DFT results

With GFN1-xTB (tight binding), we obtain for ordered Sn0.25Ge0.125Si0.625 (Cmm2) (remark: without LO-TO splitting) a highest optical phonon frequency at Γ of 468 1/cm.
Calculations on In4GaAlP6 (Cm) with PBE+D3(BJ) yield an electron effective mass m* of 0.09 mₑ.
As measured, Ti2O3 (R-3c) has a volume of 10.53 Å³/atom (diffraction). Calculations on corundum-type Ti2O3 (R-3c) with PET-OMat-S (machine-learned potential) yield a mean atomic volume of 10.6 Å³/atom.
With SCAN, we obtain for Ba2HfPbO6 (P4/mmm) (remark: doubtful: it includes the strain energy of another functional's geometry) an E_f of -2.83 eV per atom.
With GGA-PBE, we obtain for HfMoN2 (P-3m1) (-2% biaxial strain in the (11-20) plane) (remark: doubtful) a mean magnitude of the group velocity on the Fermi surface of 3.353 10⁵ m/s.
Calculations on Ga2AsBi (P-4m2) (biaxially strained by -2.25% in the (110) plane) with GGA-PBE yield a strain energy of 6.663 meV atom⁻¹ and a mean biaxial stress (tension positive) of -1.700 GPa.
Calculations on Mn3Ir (P63/mmc) (uniaxial strain ∥ [1-100]: +4.5%) with GGA-PBE yield a mean atomic volume of 11.9 Å³/atom.
In the lab, unstrained SiC (α (mainly 6H), P63mc) shows a band gap of 2.86 eV (298 K). With GFN1-xTB (tight binding), we obtain for 6H-silicon carbide (P63mc) (biaxially strained by +4.5% in the (0001) plane) a theoretical band-gap energy of 2.15 eV.
With PET-MAD-S 1.6 (machine-learned potential), we obtain for ordered Sn0.125Ge0.125Si0.75 (R3m) (P = 1 GPa) (remark: without LO-TO splitting) a highest optical phonon frequency at Γ of 485 1/cm.
Calculations on ordered NbS0.5Se1.5 (P-6m2) (biaxially strained by +0.5% in the (0001) plane) with PBE+D3(BJ) yield a strain perpendicular to the (0001) plane of -0.231 %.
Measurements on unstrained Al2S3 (P61) find a band gap of 4.1 eV. Calculations on Al2S3 (aluminum sulfide) (R-3c) (biaxially strained by -3% in the (0001) plane) with HSE06@PBE yield a theoretical minimum direct energy gap of 3.364 eV.
With r²SCAN+SOC, we obtain for HfIn3N4 (Pm-3m) (remark: doubtful: it includes the strain energy of another functional's geometry) an E_f of -0.26 eV per atom.
With PET-OMAD-S (machine-learned potential), we obtain for ScGa2Al3N6 (P3m1) (remark: without LO-TO splitting) a highest optical phonon frequency at Γ of 803 1/cm.
Calculations on Sr2ZrNbO6 (I4/m) (biaxially strained by +1.2% in the (100) plane) with GGA-PBEsol yield a theoretical band-gap energy of 0.00 eV.
With GGA-PBEsol, we obtain for TiTaSi (Pnma) (lattice fixed to that of HfTaSi) a density of states N(E) averaged over approximately EF ± 0.4 eV of 0.631 states/eV per atom.
Calculations on K2CuFeF6 (P4/mmm) with GGA-PBEsol yield a net magnetic moment μ of 0.46 Bohr magnetons per atom.
Calculations on anti-Ruddlesden-Popper Ca4Sb2O (I4/mmm) (biaxially strained by +1.6% in the (001) plane) with GLLB-SC yield a harmonic average of the effective mass of holes over crystal directions of 0.383 mₑ.
With PET-OMat-S (machine-learned potential), we obtain for Sn5Si3 (Cm) a mean atomic volume of 30.1 Å³/atom.
With PET-MAD-S 1.6 (machine-learned potential), we obtain for PbF2 (lead fluoride) (Fm-3m) a lowest zone-center optical phonon frequency (negative if imaginary) of 111.2 1/cm.
Calculations on InSbSe2Te (R3m) with PET-MAD-S 1.6+D3(BJ) (machine-learned potential) (remark: without LO-TO splitting) yield a highest optical phonon frequency at Γ of 198 1/cm.
Calculations on MgSO4 (Cmcm) (-2.25% uniaxial strain along [010], other dimensions held) with SCAN yield a theoretical minimum direct energy gap of 6.769 eV.
With GFN1-xTB (tight binding), we obtain for SnSi3Ge4 (P-4m2) (+1.6% uniaxial strain along [001]) (remark: doubtful: the gap is so narrow that the bands may be inverted) an electron effective mass m* of 0.25 mₑ.
Calculations on Li2TaVO6 (R-3) with GGA-PBE yield a crystallographic density Dx of 5.605 g cm⁻³, a ⟨dNN⟩ of 1.921 angstrom, a cell length a of 5.079 angstrom, a c-axis length of 13.60 angstrom and a ⟨dNN⟩ (V site, 6-fold coordination) of 1.888 angstrom.
With GGA-PBE, we obtain for In3AsSb2 (I-4m2) a lowest zone-center optical phonon frequency (negative if imaginary) of 37.60 1/cm.
With r2SCAN meta-GGA, we obtain for a freestanding sheet of Hf2TiSe6 (uniaxial strain εxx = +2%, x ∥ shortest lattice vector) an in-plane lateral strain of -0.388 %.
Experiment gives unstrained TiO2 (brookite, Pbca) a band gap of 3.2 eV (direct). Calculations on brookite (titanium dioxide) (applied [010]–[001] shear of +5.4%) with HSE06 hybrid DFT yield a theoretical minimum direct energy gap of 3.912 eV.
With GGA-PBE, we obtain for HfZrSnS6 (P3m1) (at 6 GPa) a volumetric change of -7.235 %.
Calculations on ordered In0.625Al0.375N (C2/m) (ordered C2/m structure with 58% unlike-atom pairs) with HSE06@PBE yield a theoretical minimum direct energy gap of 1.599 eV.
In experiments on unstrained Ta3N5 (Cmcm), the volume is 12.73 Å³/atom (diffraction). With r2SCAN meta-GGA, we obtain for Ta3N5 (Imm2) (+1.5% biaxial strain in the (001) plane) a mean atomic volume of 11.8 Å³/atom.
With PET-OMAD-S (machine-learned potential), we obtain for InGaSe2 (P4/mmm) a lowest zone-center optical phonon frequency (negative if imaginary) of 42.88 1/cm.
With PET-OMat-S (machine-learned potential), we obtain for Pa (protactinium) (I4/mmm) an elastic tensor component C44 of 65.44 GPa and a ν (Hill average) of 0.317.
With MACE-MPA-0 (machine-learned potential), we obtain for Ti2Fe4InAs (R-3m) (remark: without LO-TO splitting) a highest optical phonon frequency at Γ of 271 1/cm.